compound & symmetry & case & measured & method & remark & result \\
\hline
alpha-Ga₄GeO₈ & - & substitutional Pb impurity at the Ga site (6-fold site), 12.5% Pb doping & - & GGA-PBEsol & - & calculated largest gap near EF 1.206 eV; calculated energy separation between the highest filled and lowest empty states 0.000 eV \\
hexagonal In₂GaAlO₆ & P6̄m2, hexagonal & neutral Ga on the In site, simulation box of 30 atoms & - & HSE06@PBE & - & calculated largest gap near EF 3.344 eV; calculated energy separation between the highest filled and lowest empty states 3.344 eV \\
geikielite (MgTiO₃) & R3̄, rhombohedral & substitutional vanadium impurity at the Ti site, 1 out of 8 & undoped MgTiO3 (geikielite, R-3): band gap 3.7 eV & GGA-PBE & - & calculated largest gap near EF 2.623 eV; calculated energy separation between the highest filled and lowest empty states 0.222 eV \\
trigonal In₂Ga₃AlP₆ & P3m1, trigonal & neutral In on the P site (site 5 of 6), simulation box of 36 atoms & - & HSE06+D4 & doubtful: the moment doesn't fit the electron count, so bands are partly filled on this k-mesh & calculated largest gap near EF 0.450 eV; calculated energy separation between the highest filled and lowest empty states 0.000 eV; total magnetization of the cell 1 Bohr magnetons; largest on-site spin moment 0.094 Bohr magnetons \\
monoclinic GaAl₅N₆ & Cm, monoclinic & - & - & GGA-PBEsol & - & calculated largest gap near EF 3.498 eV; calculated energy separation between the highest filled and lowest empty states 3.498 eV \\
BiIn2GaO6 & R3 & - & - & HSE06@PBE & - & calculated largest gap near EF 3.080 eV; calculated energy separation between the highest filled and lowest empty states 3.080 eV \\
monoclinic SnSi₂O₆ & C2, monoclinic & - & - & PBE+D3 & - & calculated largest gap near EF 3.442 eV; calculated energy separation between the highest filled and lowest empty states 3.442 eV \\
SbSI & Pnma & Bi substituting for Sb, 1 in 8 & undoped SbSI (paraelectric, Pnma): optical gap 1.95 eV (300 K, optical absorption edge) & HSE06@PBE & - & calculated largest gap near EF 2.218 eV; calculated energy separation between the highest filled and lowest empty states 2.218 eV \\
tetragonal scheelite KO₄I & - & - & - & HSE06@PBE & doubtful & calculated largest gap near EF 4.070 eV \\
monoclinic MgZn₃O₄ & Cm, monoclinic & neutral vacancy on the O sublattice (site 4 of 8), simulation box of 32 atoms & Mg0.25Zn0.75O (alloy, wurtzite, P63mc): band gap 3.8 eV (film, 300 K, optical absorption) & GGA-PBE & - & calculated largest gap near EF 1.235 eV; calculated energy separation between the highest filled and lowest empty states 1.235 eV \\
monoclinic In₂AlAs₃ & Cm, monoclinic & - & - & PBE0@PBE & - & calculated largest gap near EF 1.533 eV; calculated energy separation between the highest filled and lowest empty states 1.533 eV \\
orthorhombic Hf₃ZrO₈ & Pmm2, orthorhombic & neutral vacancy on the Hf sublattice (site 1 of 2), simulation box of 24 atoms & - & HSE06 hybrid DFT & - & calculated largest gap near EF 3.044 eV; calculated energy separation between the highest filled and lowest empty states 2.029 eV; total magnetization of the cell 4 Bohr magnetons; largest on-site spin moment 0.788 Bohr magnetons \\